DFT results

| crystal | symmetry | system | theory | remark | result | expt. |
|---|---|---|---|---|---|---|
| BaCaSb(100) surface | P4/nmm | 12.3 Å slab | DFT (r2SCAN) | - | workfunction 2.66 eV | - |
| BaAgSn(100) surface | P4/nmm | 12.2 Å slab | PBEsol+SOC | - | workfunction 3.05 eV | - |
| Ag3CuAl2 | P3m1 | Zn dopant on an Al site (ZnAl) (site 2 of 2), 1/8 substitution | DFT (r2SCAN) | - | energy of substitution -0.06 eV | - |
| MgCd2ZnSe4(11-20) surface | P3m1 | 4.2 Å slab | HISS | doubtful: it includes the strain energy of another functional's geometry | γ_surf 0.30 J/m^2 | - |
| thoreaulite (Ta2SnO6) | - | Sc dopant on a Ta site (ScTa), 1/8 substitution | hybrid DFT (HSE06) | - | theoretical largest spacing between adjacent energy levels near the Fermi level 1.856 eV; theoretical energy gap between occupied and unoccupied states 1.856 eV | - |
| Ga2SiSe | I-42d | - | PET-OMat-S (machine-learned potential) | - | second-order elastic constant C44 43.63 GPa; maximum zone-centre vibrational frequency of the computational cell 392.0 cm⁻¹; Hill-averaged Poisson ratio 0.241; speed of sound (longitudinal, polycrystalline) 4.873 km s⁻¹; polycrystalline transverse sound velocity 2.848 km s⁻¹; θ_D from the mean sound velocity 326.0 K | - |
| Ni4AgIn | F-43m | Pd substituting for Ag, 1 in 4 | AM05 | not the ground state; doubtful | electronic density of states near the Fermi level (within about 0.4 eV) 1.096 states/eV per atom | - |
| Sr2Nb2O7 | C2/m | - | hybrid DFT (HSE06) | - | theoretical largest spacing between adjacent energy levels near the Fermi level 5.678 eV; theoretical energy gap between occupied and unoccupied states 5.678 eV | Sr2Nb2O7 (layered perovskite, Cmc21): band gap = 4.0 eV |
| BaRhPdSb2 | - | (100)-oriented slab, film thickness ~9 Å, plane indexed on the ordered lattice, Ni replacing the outermost Rh atoms | mBEEF | - | workfunction 3.93 eV | - |
| PdAuBi4 | P21/c | - | DFT-PBEsol | - | theoretical energy gap 0.00 eV | - |
| Cu4CdHgSi2O8 | Pm | - | DFT (r2SCAN) | - | average distance between Hg and its 3 nearest neighbours 2.391 Å; average distance between Cd and its 3 nearest neighbours 2.223 Å | - |
| CaPtSiGe2(100) surface | I4mm | 4.4 Å slab | hybrid DFT (HSE06) | - | workfunction 4.41 eV | - |
| InAsS3 | - | neutral As-on-S antisite (next to 2 As and 1 In) in a sheet, 20-atom cell, from the pure elements | DFT (LDA) | doubtful: it includes the strain energy of another functional's geometry | defect formation energy 1.45 eV | - |
| Ca3PdGe3 | Cmcm | neutral C interstitial, 28-atom cell | r2SCAN+D3(BJ) | - | electronic density of states near the Fermi level (within about 0.4 eV) 0.296 states/eV per atom | - |
| Ag4ZnIn2 | C2/m | - | SG4 | - | ΔH_f 0.00 eV atom⁻¹ | - |
| Co3Sn7 | Im-3m | - | TPSS | - | electronic density of states near the Fermi level (within about 0.4 eV) 0.468 states/eV per atom | - |
| NiPd2Si4 | C2/m | - | MACE-MPA-0 (machine-learned potential) | - | incompressibility 132 GPa | - |
| K2CdSnS4 | C2 | I substituting for S (site 2 of 2), 4.17% I | DFT (r2SCAN) | - | theoretical largest spacing between adjacent energy levels near the Fermi level 0.915 eV; theoretical energy gap between occupied and unoccupied states 0.701 eV | undoped K2CdSnS4 (monoclinic): band gap = 2.2 eV |
| Li3TaO4 | I-43m | - | hybrid DFT (HSE06) | - | theoretical largest spacing between adjacent energy levels near the Fermi level 5.691 eV; theoretical energy gap between occupied and unoccupied states 5.691 eV | Li3TaO4 (alloy, Fm-3m): band gap = 4.65 eV |
| LaScNi10 | Pmmm | - | hybrid DFT (HSE06) | doubtful: the cells may be in different spin or electronic states, so their differences needn't come from the stated change | electronic density of states near the Fermi level (within about 0.4 eV) 0.312 states/eV per atom; spin polarization P close to the Fermi level -17.23 %; max. atomic spin moment m_s 0.882 μB | - |
| Pd5SnGe | P4/mmm | neutral Sn-on-Pd antisite (SnPd) (12-fold site), vs. pure elements, 28 atoms/cell | PET-OMat-S (machine-learned potential) | - | defect formation energy 1.37 eV | - |
| Rb2MgZn2Se4 | C2/m | (010) surface, 8.0 Å film | hybrid DFT (HSE06) | - | electron affinity (EA) 2.72 eV | - |
| PuTe2(001) surface | P4/nmm | 8.7 Å slab | BEEF-vdW | doubtful: it includes the strain energy of another functional's geometry | γ_surf 0.34 J/m^2 | - |
| Pd5Te(100) surface | Cmmm | 8.1 Å slab | DFT (r2SCAN) | - | electronic density of states near the Fermi level (within about 0.2 eV) 0.833 states/eV per atom | - |
| PtPd4Cu3 | Pmma | neutral vacant Cu site (VCu) (site 1 of 3), 32-atom supercell | DFT (r2SCAN) | - | electronic density of states near the Fermi level (within about 0.4 eV) 0.919 states/eV per atom | - |
| Pd2Pt5Au3Ag | Cm | - | PET-OMat-S (machine-learned potential) | - | ΔH_f 0.01 eV atom⁻¹ | - |
| Ba4Bi2O | P21/m | neutral O vacancy, 28-atom cell | hybrid DFT (HSE06) | - | theoretical largest spacing between adjacent energy levels near the Fermi level 0.443 eV; total spin magnetic moment of the cell 0.000 μB; max. atomic spin moment m_s 0.000 μB | - |
| Pd2NiAu | R-3m | (10-10) surface, 4.8 Å film | DFT (r2SCAN) | - | theoretical energy gap 0.00 eV | - |
| Mg2Pt5Sb | Pbam | neutral vacant Mg site (VMg), vs. pure elements, 32 atoms/cell | AM05 | doubtful: it includes the strain energy of another functional's geometry | defect formation energy 2.33 eV | - |
| NiCo2Ge2 | P-6m2 | Pd substituting for Ni, 1 in 6 | r2SCAN+rVV10 | not the ground state; doubtful: it includes the strain energy of another functional's geometry | energy of substitution 0.85 eV | - |
| TmSeO3Cl(010) surface | Pnma | 6.9 Å slab | DFT-PBEsol | - | ionization energy 6.84 eV | - |
| Sc6As5Se | C2/m | (010) surface, 5.7 Å film | DFT (r2SCAN) | - | electronic density of states near the Fermi level (within about 0.2 eV) 0.461 states/eV per atom | - |